Calculated properties

Q: What does r²SCAN give for Sr2Cu6P5 (I4/mmm, #139)?
A: The electrons per atom (filled shells, Cu 3d) is 9.7, the band centre from the Fermi level (filled shells, Cu 3d) is -3.44 eV, the electrons per atom (filled shells, P 3p) is 4.2 and the band centre from the Fermi level (filled shells, P 3p) is -4.31 eV.

Q: What does r²SCAN + spin-orbit coupling give for C14H10Cl3NO4 (C2)?
A: The valence spin splitting is 0.00 meV and the conduction spin splitting is 0.00 meV.

Task: estimate the r²SCAN result for Nb3AuN (Cmcm, #63).
Answer: electrons per atom (filled shells, Nb 4d) 4.0, band centre from the Fermi level (filled shells, Nb 4d) -2.58 eV, electrons per atom (filled shells, Au 5d) 9.4, band centre from the Fermi level (filled shells, Au 5d) -5.39 eV, electrons per atom (filled shells, N 2p) 4.0 and band centre from the Fermi level (filled shells, N 2p) -6.19 eV

Q: What does r²SCAN give for Sc4Ni2CuAg (R-3m, #166)?
A: The nearest neighbours (Sc–Cu) is 2.72 Å, the nearest neighbours (Sc–Ni) is 2.73 Å and the nearest neighbours (Sc–Ag) is 2.83 Å.

Q: What does r²SCAN give for Ca3Cu2Al3 (Pnma, #62)?
A: The resistivity times mean free path along worst axis is 27.3 ×10⁻¹⁶ Ω m².

Task: estimate the r²SCAN result for LaPtZn2Al (Imm2, #44).
Answer: resistivity times mean free path along worst axis 17.7 ×10⁻¹⁶ Ω m²

Q: What does r²SCAN give for Th3NpN6 (R-3, #148)?
A: The electrons per atom (filled shells, Th 6d) is 1.8, the band centre from the valence band top (filled shells, Th 6d) is -2.41 eV, the electrons per atom (filled shells, Th 5f) is 0.6, the band centre from the valence band top (filled shells, Th 5f) is -1.48 eV, the electrons per atom (filled shells, Np 6d) is 1.9 and the band centre from the valence band top (filled shells, Np 6d) is -2.78 eV.

Q: What does r²SCAN+rVV10 give for Ra2VS4 (P21/m)?
A: The nearest neighbours (V–S) is 2.19 Å and the nearest neighbours (Ra–S) is 3.19 Å.

Q: What does r²SCAN+rVV10 give for CsK3H4 (I4/mmm, #139)?
A: The energy of formation is -0.28 eV/atom.

Task: estimate the r²SCAN result for ThAu2Si2 (I4/mmm, #139).
Answer: volume 19.1 Å³/atom

Task: estimate the r²SCAN result for Au8In3Ge2 (C2/m, #12).
Answer: absorption of a small sphere in water (400 to 700 nm) 15 μm²/μm³ and absorption of a small sphere in water (700 to 1350 nm) 2.9 μm²/μm³

Task: estimate the r²SCAN+rVV10 result for C5NCl5 (Pc, #7).
Answer: electron density of states mass 2.4 m_e, effective density of conduction states at 300 K 9.6e+19 per cm³, distance to the next conduction band 0.00 eV, hole mass 7.0 m_e, hole density of states mass 6.4 m_e and effective density of valence states at 300 K 4e+20 per cm³

Q: What does r²SCAN+rVV10 give for Ag2Te2Se5 (Ima2, #46)?
A: The theoretical least direct gap is 0.33 eV and the theoretical band gap with spin-orbit coupling is 0.19 eV.

When C17H23NO4 (P1) is measured, the volume is 8.61 Å³/atom (293 K, diffraction).
Task: estimate the r²SCAN+rVV10 result for C17H23NO4 (P1, #1).
Answer: volume 7.9 Å³/atom

Task: estimate the r²SCAN result for Zn3AsICl2 (Pm, #6).
Answer: r2SCAN gap without the coupling 1.76 eV

Q: What does HSE give for C12H17NOZn (P-1)?
A: The theoretical least direct gap is 2.92 eV and the theoretical band gap with spin-orbit coupling is 2.86 eV.

Task: estimate the r²SCAN+U result for CaCuSi4O10 (P4/ncc).
Answer: site moments (Cu) 0.74 μB

Task: estimate the r²SCAN result for Li6Tl3In (P21/m, #11).
Answer: states at the Fermi level 0.30 per eV per atom

Q: What does r²SCAN give for LaNi3Zn2 (P6/mmm)?
A: The mean Bader basin volume (La) is 20.7 Å³, the mean Bader basin volume (Ni) is 14.8 Å³ and the mean Bader basin volume (Zn) is 13.2 Å³.

Task: estimate the r²SCAN result for Ca2Pt2Au (C2/c, #15).
Answer: states at the Fermi level 0.26 per eV per atom

Task: estimate the r²SCAN result for LaRuRhB2 (F222).
Answer: reflectance (450 nm) 48 %, reflectance (550 nm) 48 %, reflectance (633 nm) 46 % and reflectance (650 nm) 46 %

Task: estimate the r²SCAN+U result for Rb3U2PuO9 (P3m1, #156).
Answer: mean Bader basin volume (Rb) 22.3 Å³, mean Bader basin volume (U) 14.8 Å³, mean Bader basin volume (Pu) 16.2 Å³ and mean Bader basin volume (O) 14.8 Å³

Task: estimate the r²SCAN result for LaAuSi2 (Cmcm, #63).
Answer: states at the Fermi level 0.28 per eV per atom

Q: What does r²SCAN+rVV10 shifted to the HSE06 gap give for Zn2GeTe4 (I-42m, #121)?
A: The theoretical onset above band gap is 0.55 eV, the onset of direct absorption at 10 per μm is 1.90 eV, the direct absorption at 589 nm is 19 per μm and the efficiency of an ideal solar cell 0.5 μm thick by direct absorption is 17.7 %.